Computed values

crystal  symmetry  system  lab value  theory  remark  result
ordered BaZr0.5Ti0.5O3  Cm, monoclinic  neutral point defect V_O (next to 1 Ti), 30-atom supercell, elemental reference states  -  MACE-MPA-0 (machine-learned potential)  -  energy of formation 5.0 eV
MnP-type palladium monogermanide(001)  Pnma, orthorhombic  6.3 Å slab  -  PBE  -  workfunction 4.4 eV
carbon (C)  R-3m, rhombohedral  atomically thin sheet, 3-layer  C (graphene): work function = 4.5 eV (monolayer, pristine, undoped)  HSE03  doubtful  workfunction 4.3 eV
iridium (Ir)  -  -  -  PBEsol  -  N(E) within ~0.2 eV of E_F 0.895 states/eV per atom; Fermi-surface average of v_F 8.040 10⁵ m/s
ordered In0.5Ga0.5As(11-20)  P3m1, trigonal  6.2 Å slab  In0.5Ga0.5As (alloy, F-43m): band gap = 0.72 eV (polycrystal, 300 K, direct, n = 5e16 to 2.5e18 cm-3, photoconductivity)  r2SCAN  -  calculated bandgap 1.2 eV
L12 Fe3Ni  Pm-3m  -  -  PBE  doubtful: it includes the strain energy of another functional's geometry  alloy formation energy referenced to the Fm-3m phases of nickel and iron -98.63 meV atom⁻¹
A15 Zr3Au  -  point defect Ag_Au, 1 out of 8  -  PBEsol  -  energy of substitution 1.4 eV
perovskite calcium stannate(001)  -  5.6 Å slab  CaSnO3 (Pnma): ionisation energy = 8.305 eV (film, 12 nm, in situ UPS)  PBE  -  VBM depth below vacuum 5.3 eV
Si3GeSn2  Imm2, orthorhombic  neutral point defect V_Sn (next to 2 Si and 2 Sn), 30-atom supercell, elemental reference states  -  PBEsol  doubtful: it includes the strain energy of another functional's geometry  energy of formation 1.1 eV
Li7Pb2  Cmmm, orthorhombic  neutral point defect Li_Pb (next to 13 Li and 1 Pb), 36-atom supercell, Pb-rich conditions  -  r²SCAN+rVV10  doubtful: it includes the strain energy of another functional's geometry  energy of formation 1.8 eV
GaSBr  -  point defect As_S in a sheet, As doping level: 12.5%  -  PBEsol+D3(BJ)  doubtful  total magnetic moment per cell 0.000 μ_B; maximum local spin moment 0.000 μ_B
Cd3WN4  Pmn21, orthorhombic  -  -  LDA  doubtful: it includes the strain energy of another functional's geometry  formation energy from the elements -0.4 eV atom⁻¹
GaAlP2  R3m  -  -  PBE+D3(BJ)  -  K_0 86 GPa
ordered Cd0.5Hg0.5Se  P-4m2, tetragonal  -  -  HSE06  -  calculated bandgap 0.6 eV
ordered Mg0.5Hg0.5I2  P21/m, monoclinic  -  -  revPBE+D3  -  formation energy from the elements -1.0 eV atom⁻¹
molybdenum diphosphide (MoP2)  Cmc21, orthorhombic  (010) surface, 11.1 Å slab  -  LDA  -  workfunction 5.1 eV